## hexagonal CuSrAs (space group #187), (11-20) surface plane, slab thickness = 4.2 Å
PBEsol results
valence band maximum below the vacuum level: 3.12 eV

## anti-NiAs-type NbN, Ge(Nb), 1 of 18 replaced
PBEsol results
electronic density of states near the Fermi level (within about 0.4 eV): 0.263 states/eV per atom

## TaMo (space group Pmmm), (001) surface, 11.4 Å film
HSE06 results
calculated bandgap: 0.00 eV

## tetragonal Ti2C (space group #141), Ru(Ti), 1 of 16 replaced
r²SCAN+SOC results
remark: doubtful: it includes the strain energy of another functional's geometry
substitutional energy: 1.51 eV

## Ba2Cu3Se2O2 (space group I4/mmm), (100) surface, 4.0 Å film
MACE-MPA-0 (machine-learned potential) results
E_surf: 0.48 J/m^2

## cubic Ag3Pt (space group #221), Ga(Ag), 1 of 24 replaced
PET-OMat-S (machine-learned potential) results
substitutional energy: -0.98 eV

## tetragonal CoRh4 (space group #87)
PBEsol results
E_f: 0.04 eV/atom

## tetragonal InCo2Sc (space group #123), Sc(In)^{×}, simulation box of 32 atoms
r2SCAN results
electronic density of states near the Fermi level (within about 0.4 eV): 0.467 states/eV per atom

## Sc5Si3 (space group P63/mcm), Y substituting for Sc (15-fold site), 1 in 30
OFR2 results
remark: doubtful: it includes the strain energy of another functional's geometry
substitutional energy: 0.14 eV

## tetragonal SnCuTi2 (space group #123), V(Sn)^{×}, simulation box of 32 atoms
r²SCAN+SOC results
electronic density of states near the Fermi level (within about 0.4 eV): 1.027 states/eV per atom

## tetragonal HfNiP2 (space group #129)
LDA results
remark: doubtful: the average over energy may be far from the value at the Fermi level itself, and can even change the other way
electronic density of states near the Fermi level (within about 0.4 eV): 0.505 states/eV per atom

## orthorhombic perovskite OsNaO3, (100) surface plane, slab thickness = 10.7 Å
HSE06 results
calculated bandgap: 0.00 eV
measured: bulk OsNaO3 (Pnma): band gap 0.1 eV (extrapolated to 0 K, by optical conductivity)

## orthorhombic WP2 (space group #36), Cr(W), 1 of 12 replaced
PBEsol+DMFT results
largest persistent d-electron local moment in the paramagnet: 0.258 μB
maximum short-time (τ = 0) d-shell moment: 1.891 μB

## L12 Pd3Fe, Y(Pd), 1 of 24 replaced
PBEsol results
electronic density of states near the Fermi level (within about 0.4 eV): 0.980 states/eV per atom
spin polarization near the Fermi level: -55.36 %
max. atomic spin moment m_s: 3.296 μB

## Hf2SSe3, neutral Hf vacancy (site 3 of 3) in a sheet, 36-atom cell
PBEsol results
remark: doubtful
work function φ: 5.99 eV

## rhombohedral PbLi2F6 (space group #146), V(F)^{×} (site 1 of 2), 36-atom simulation cell, with respect to the elemental phases
r²SCAN+rVV10 results
remark: doubtful: it includes the strain energy of another functional's geometry
defect formation energy: 3.34 eV